First-principles data

Compound; Space group; Case; Theory; Volume [Å^3/atom]; lab value
GaAl2BSb4; Pm, #6; -; DFT-r2SCAN; 26.2; -
Cs2PbGeBr6; R-3, #148; P = 3 GPa; SevenNet-l3i5 (machine-learned potential); 34.3; -
Ta3In; P4/mmm, #123; uniaxial strain ε = +2.4% along [001]; DFT (LDA); 18.1; -
Au; -; under biaxial strain of +3% in the (111) plane; SevenNet-0 (machine-learned potential); 18.4; unstrained Au (Fm-3m): volume 16.88 Å³/atom (293 K, diffraction)
Sr3Zn3BiAs2H3; R3, #146; P = 5 GPa; mBEEF; 18.5; -
SrSbAsO6; P312, #149; -; DFT-PBEsol; 13.6; -
CdHgZn2Te4; P-42m, #111; -; DFT-r2SCAN; 31.8; -
fluorite-type PtSn2; -; under biaxial strain of -1.2% in the (110) plane; DFT-PBEsol; 22.2; unstrained PtSn2 (Fm-3m): volume 22.19 Å³/atom (diffraction)
V2Ru3; I4/mmm, #139; -; DFT-HSE06; 13.4; -
cubic perovskite CsCaBr3; Pm-3m; -; DFT-r2SCAN; 37.3; -
BeGaAlSe4; I-4, #82; under biaxial strain of -1.6% in the (001) plane; DFT-PBEsol; 21.6; -
TiMoN; Imma; -; r2SCAN+SOC; 12.0; -
Cu3Zn2Sb; P-3m1, #164; -; DFT-r2SCAN; 15.0; -
Sn2Pb5Si; P3m1, #156; -; DFT-r2SCAN; 37.1; -
Ni2PtSe6; R-3, #148; -; r2SCAN+rVV10; 18.9; -
Mn2IrB2; Cmmm, #65; -; DFT-PBEsol; 9.3; -
C3BrN; P21/m; at 3 GPa; HSE06+D3; 16.3; -
KGaH; R-3m, #166; -; DFT-PBEsol; 21.1; -
LiHg2TlSeS3; Cm, #8; -; DFT-r2SCAN; 25.7; -
Ti7VC4; R3m, #160; -; MACE-MPA-0 (machine-learned potential); 13.0; -
HfZrPd2; Pmmm, #47; -; DFT-r2SCAN; 18.4; -
TaW2Mo; Pm, #6; -; DFT-r2SCAN; 16.3; -
Sc2Au2CdCu; I4/mmm; -; DFT-HSE06; 18.2; -
K2NaAuO; P4/mmm; -; DFT-PBEsol; 24.8; -